| Compound | Symmetry | System | experiment | Method | Theoretical band gap [eV] |
|---|---|---|---|---|---|
| Ga$_{5}$P$_{4}$As | Imm2 | (100)-oriented surface, 5.9 Å thick film | bulk Ga5P4As (alloy, F-43m): band gap 2.2 eV (300 K) | HSE06@PBE | 1.07 |